Simulation summary

α-rhombohedral B, -3% biaxial strain in the (0001) plane, other dimensions held | vdW-DF2 (remark: doubtful) | average electron effective mass: 0.96 m_0 [experiment: unstrained B (β-rhombohedral, R-3m): electron mass 4.5 m_e]
cubic Ga6Y in Pm-3m | DFT-LDA (remark: doubtful) | mean density of states in a window of roughly ±0.2 eV centred on E_F: 0.578 states/eV per atom
rhombohedral MoWHfC2 in R3m | r2SCAN meta-GGA | calculated energy band gap: 0.00 eV
hexagonal ordered Mg0.5Zn0.5O in P-6m2, -1% biaxial strain in the (0001) plane | rigid-ion Morse (force field) | atomic volume: 10.9 Å3/atom
TaAgCo2 in P4/mmm, on the lattice of TaRuCo2 | DFT-LDA | net spin moment: 0.00 μB per atom
trigonal ordered In0.5Al0.5P in P3m1, -4.5% biaxial strain in the (0001) plane, other dimensions held | GFN1-xTB (tight binding) | E_strained − E_unstrained: 54.54 meV per atom | average in-plane stress (σ_xx + σ_yy)/2 (tensile > 0): -9.053 GPa
trigonal Al2RhIr in P3m1 | DFT (PBEsol) | atomic volume: 14.3 Å3/atom
L21 SnNi2Ti | DFT (PBEsol) | lowest optical phonon frequency at Γ (imaginary shown as negative): 116.8 cm-1
stishovite (SiO2) in P4_2/mnm, -1% uniaxial strain along [110] | PBEsol+D3(BJ) | E_strained − E_unstrained: 1.476 meV per atom | uniaxial stress (tension positive): -6.250 GPa
wurtzite ZnS, +0.5% uniaxial strain along [0001] | HSE06@PBE | calculated smallest valence-to-conduction band gap at the same k-point: 3.454 eV [experiment: unstrained ZnS (2H, P63mc): band gap 3.91 eV (2 K, gap at Gamma)]
trigonal Al2GaNP2 in P3m1 | optB88-vdW (remark: doubtful: the gap is so narrow that the bands may be inverted) | average electron effective mass: 0.18 m_0
tetragonal Rh2LaB2C in I4/mmm | PET-OMat-S (machine-learned potential) | atomic volume: 13.1 Å3/atom
chalcopyrite InCuTe2, at 3 GPa | DFT (PBEsol) | compression modulus: 65 GPa [experiment: InCuTe2 (chalcopyrite, I-42d) at ambient pressure: bulk modulus 36 GPa]
cubic Ni3Si in Pm-3m | DFT (PBEsol) | compression modulus: 239 GPa
tetragonal RuLaSi3 in I4mm | r2SCAN meta-GGA | formation energy from the elements: -0.73 eV/atom
NiAs-type VP in P63/mmc | DFT (PBE) | mean density of states in a window of roughly ±0.2 eV centred on E_F: 0.651 states/eV per atom
tetragonal Co2RuNb in P4/mmm | DFT (PBEsol) | atomic volume: 12.5 Å3/atom
half-Heusler BiNiY in F-43m | PET-OMAD-S (machine-learned potential) | polycrystalline shear modulus in the Voigt-Reuss-Hill approximation: 53.33 GPa | VRH Young's modulus: 132.9 GPa | elastic stiffness c11: 178.8 GPa | elastic stiffness c12: 41.70 GPa | elastic stiffness c44: 45.06 GPa | Poisson's ratio (Voigt–Reuss–Hill average): 0.246
hexagonal SiC in P6_3/mmc | DFT-LDA | formation energy from the elements: 0.47 eV/atom [experiment: SiC (phase not stated): formation enthalpy -65.3 kJ/mol, or -0.338 eV/atom (298 K, marked uncertain)]
hexagonal MoNbSiC in P-6m2 | SevenNet-0 (machine-learned potential) | formation energy from the elements: -0.47 eV/atom
trigonal Mg2HgS3 in P3m1 | DFT (PBEsol) | calculated energy band gap: 1.05 eV
Al2PAs in R-3m | GFN1-xTB (tight binding) | compression modulus: 88 GPa
anti-NiAs-type NbN, at 8 GPa | revPBE | atomic volume: 10.6 Å3/atom [experiment: NbN (P63/mmc) at ambient pressure: volume 10.55 Å³/atom (diffraction)]
zinc-blende AlP in F-43m, -1.5% biaxial strain in the (001) plane | PBEsol on HSE06 bands with spin–orbit coupling | direction-averaged μ_e at 300 K: 608.4 cm²/(V s) | average electron mobility in the strained plane at 300 K: 530.4 cm²/(V s) | electron mobility perpendicular to the strained plane at 300 K: 764.2 cm²/(V s) | Tr(μ_h)/3 at T = 300 K: 152.0 cm²/(V s) | average hole mobility in the strained plane at 300 K: 159.4 cm²/(V s) | hole mobility perpendicular to the strained plane at 300 K: 137.1 cm²/(V s) [experiment: unstrained AlP (zincblende, F-43m): electron mobility 80 cm²/(V s) (300 K, high purity)]
rhombohedral LuY2B6 in R-3m | DFT (PBE) | atomic volume: 11.8 Å3/atom
fcc Ir in Fm-3m | AM05 | mean density of states in a window of roughly ±0.2 eV centred on E_F: 0.890 states/eV per atom | average Fermi velocity: 8.080 10⁵ m/s | direction-averaged Drude plasma frequency: 10.70 eV | product of resistivity and electron mean free path, averaged over directions: 3.700 10⁻¹⁶ Ω m² [experiment: Ir (Fm-3m): product of resistivity and mean free path 3.8 10⁻¹⁶ Ω m² (film, 295 K, by Fuchs' model, Fuchs-Sondheimer fit of resistivity against thickness)]
rocksalt ScAs, at 4 GPa | DFT (PBE) | atomic volume: 19.8 Å3/atom [experiment: ScAs (Fm-3m) at ambient pressure: volume 20.39 Å³/atom (diffraction)]
c-BN, -2.4% uniaxial strain along [110] | DFT (PBEsol) (remark: without LO-TO splitting) | maximum zone-center phonon frequency (no LO-TO splitting): 1107 cm-1 [experiment: unstrained BN (F-43m): highest zone-centre phonon 1054 cm⁻¹]
tetragonal GaNaTe2 in I-42d, on the lattice of CuGaTe2 | DFT-LDA | average electron effective mass: 0.42 m_0
KI in Fm-3m | GW (G₀W₀@PBE) | calculated smallest valence-to-conduction band gap at the same k-point: 6.295 eV [experiment: optical gap 5.8 eV (lowest absorption peak)]
hexagonal K3Sb | PET-MAD-S 1.6 (machine-learned potential) | atomic volume: 43.2 Å3/atom [experiment: volume 42.02 Å³/atom (diffraction)]
L12 Ag3Mg in Pm-3m, -1.6% biaxial strain in the (001) plane | r2SCAN meta-GGA | atomic volume: 17.3 Å3/atom [experiment: unstrained Ag3Mg (Pm-3m): volume 17.34 Å³/atom (diffraction)]